Within PBE+D3(BJ), the point defect Cl_S (next to 3 Zr) in Mo1 S4 Zr1 [P6̄m2] (doped at 1 in 16, biaxially strained by -1.6% in the (0001) plane) is found to have a lattice constant a of 3.284 Å, a lattice constant c of 12.16 Å, a mean distance from the doped site to its 3 nearest neighbours of 2.604 Å and a change in volume per atom of 0.593 %. Within DFT-PBEsol, the point defect Si_P (site 2 of 3) in As1 Ga6 P3 Sb2 [Pm] (1-in-6 replacement) is found to have a lattice constant a of 7.059 Å, a lattice constant b of 3.963 Å, a lattice constant c of 9.941 Å, a mean distance from the doped site to its 4 nearest neighbours of 2.392 Å and a change in volume per atom of 0.101 %. The point defect Sb_Si (site 3 of 3) in O2 Si1 [C2] (1-in-8 replacement) was studied in DFT-PBE, where its lattice constant a equals 7.667 Å, its lattice constant b equals 12.15 Å, its lattice constant c equals 5.158 Å, its mean distance from the doped site to its 4 nearest neighbours equals 2.004 Å and its change in volume per atom equals 0.725 %. The point defect Ni_Pt (next to 8 Co, 2 Pd and 2 Pt) in Co4 Pd1 Pt3 [Cmmm] (with 16.7% nickel) was studied in DFT-PBEsol, where its lattice constant a equals 5.276 Å, its lattice constant b equals 14.52 Å, its lattice constant c equals 2.628 Å, its mean distance from the doped site to its 12 nearest neighbours equals 2.564 Å and its change in volume per atom equals -2.084 %. Within DFT-PBEsol, La substituting for Y in rock-salt YSb [Fm-3m] (1 in 16) is found to have a lattice constant a of 6.142 Å, a mean distance from the doped site to its 6 nearest neighbours of 3.129 Å and a change in volume per atom of 1.101 %. Within DFT-r2SCAN, the point defect Pb_Sn (site 1 of 2) in Ag5 Cu1 Sn2 [Pm] (with 25% lead) is found to have a lattice constant a of 5.133 Å, a lattice constant b of 4.724 Å, a lattice constant c of 6.062 Å, a mean distance from the doped site to its 12 nearest neighbours of 3.015 Å and a change in volume per atom of 1.647 %. Within DFT-PBEsol, Hg1 S1 Se1 Zn1 [R3m] is found to have a lattice constant a of 4.033 Å and a lattice constant c of 20.28 Å. C substituting for N (site 2 of 3) in HfTi4N5 [R-3m] (1 in 20) was studied in DFT-r2SCAN, where its lattice constant a equals 3.049 Å, its lattice constant c equals 37.14 Å, its mean distance from the doped site to its 6 nearest neighbours equals 2.111 Å and its change in volume per atom equals 0.362 %. Within DFT-PBEsol, Cl substituting for O in CuO [P42/mmc] (1 in 16) is found to have a lattice constant a of 2.930 Å, a lattice constant c of 5.175 Å, a mean distance from the doped site to its 4 nearest neighbours of 2.208 Å and a change in volume per atom of 3.707 %. The point defect S_Cl in Cl1 Li1 [R3̄m] (3.7% S doping, +1% biaxial strain in the (111) plane) was studied in DFT-PBEsol, where its lattice constant a equals 3.614 Å, its lattice constant c equals 8.681 Å, its mean distance from the doped site to its 6 nearest neighbours equals 2.553 Å and its change in volume per atom equals -0.528 %. The point defect As_Si in Si2 Ta1 [P3₂12] (1-in-18 replacement) was studied in DFT-r2SCAN, where its lattice constant a equals 4.790 Å, its lattice constant c equals 6.574 Å, its mean distance from the doped site to its 14 nearest neighbours equals 2.876 Å and its change in volume per atom equals 0.616 %. A (101̄0) slab of Mg1 Te1 (around 7 Å in thickness) was studied in DFT-PBE, where its lattice constant a equals 4.233 Å, its lattice constant b equals 6.881 Å, its mean distance to the nearest neighbour equals 2.935 Å and its height between the outermost atoms equals 6.101 Å. When Ag1 Ca1 (Cmcm) is measured, a = 4.058, b = 11.457, c = 4.654 Å (diffraction, on the paper's own axes). Ag1 Ca1 [Cmcm] was studied in DFT-r2SCAN, where its lattice constant a equals 4.115 Å, its lattice constant b equals 11.32 Å and its lattice constant c equals 4.618 Å. A 2D sheet of Bi1 Sb1 Se1 Te2 was studied in DFT-PBE, where its lattice constant a equals 4.274 Å, its lattice constant b equals 7.426 Å and its height between the outermost atoms equals 7.201 Å. The point defect Hg_K in Ag1 F4 K1 Li2 [I4̄] (1-in-4 replacement) was studied in DFT-PBE, where its lattice constant a equals 5.430 Å, its lattice constant c equals 7.732 Å, its mean distance from the doped site to its 4 nearest neighbours equals 2.632 Å and its change in volume per atom equals 0.463 %. Ni2GeSi [Pmn21] was studied in DFT-PBEsol, where its lattice constant a equals 3.376 Å, its lattice constant b equals 5.254 Å, its lattice constant c equals 5.636 Å, its density equals 7.246 g/cm³, its mean distance to the nearest neighbour equals 2.296 Å and its shortest distance between two atoms equals 2.258 Å. Within PBE+D3(BJ), the point defect N_S (site 1 of 3) in Hf1 S1 Se1 [Cm] (with 16.7% nitrogen) is found to have a lattice constant a of 13.15 Å, a lattice constant b of 3.618 Å, a lattice constant c of 8.777 Å, a mean distance from the doped site to its 3 nearest neighbours of 2.045 Å and a change in volume per atom of -2.901 %. As substituting for Te in CdHgSTe [R3m] (1 in 7) was studied in DFT-PBEsol, where its lattice constant a equals 4.321 Å, its lattice constant c equals 21.51 Å, its mean distance from the doped site to its 4 nearest neighbours equals 2.555 Å and its change in volume per atom equals -1.839 %. Within DFT-PBEsol, S3 Sn1 Sr1 [Pnma] is found to have a lattice constant a of 8.114 Å, a lattice constant b of 3.868 Å, a lattice constant c of 14.11 Å, a density of 4.537 g/cm³, a mean distance to the nearest neighbour of 2.630 Å and a shortest distance between two atoms of 2.461 Å. The point defect Sn_P (site 2 of 3) in P7 Pt4 Sb1 [R3] (with 7.14% tin) was studied in DFT-PBEsol, where its lattice constant a equals 8.316 Å, its lattice constant c equals 9.973 Å, its mean distance from the doped site to its 4 nearest neighbours equals 2.556 Å and its change in volume per atom equals 2.683 %. The point defect In_Sn in Ge1 N4 Si1 Sn1 [Cm] (1-in-4 replacement) was studied in DFT-PBEsol, where its lattice constant a equals 10.23 Å, its lattice constant b equals 5.926 Å, its lattice constant c equals 5.936 Å, its mean distance from the doped site to its 6 nearest neighbours equals 2.160 Å and its change in volume per atom equals 0.323 %. B2 C1 Ni2 Y1 [Fmmm] was studied in DFT-r2SCAN, where its lattice constant a equals 4.976 Å, its lattice constant b equals 4.979 Å, its lattice constant c equals 10.40 Å, its density equals 6.185 g/cm³, its mean distance to the nearest neighbour equals 1.854 Å and its mean distance from Y to its 4 nearest neighbours equals 2.489 Å. The point defect Ca_Ag in Ag1 S3 Ta1 [Pnma] (with 25% calcium) was studied in DFT-PBEsol, where its lattice constant a equals 9.914 Å, its lattice constant b equals 3.471 Å, its lattice constant c equals 13.17 Å, its mean distance from the doped site to its 4 nearest neighbours equals 2.734 Å and its change in volume per atom equals 4.948 %. Within DFT-r2SCAN, the point defect Bi_Hf in C1 Hf2 N1 [P3̄m1] (1-in-18 replacement) is found to have a lattice constant a of 3.208 Å, a lattice constant c of 5.546 Å, a mean distance from the doped site to its 6 nearest neighbours of 2.475 Å and a change in volume per atom of 2.211 %.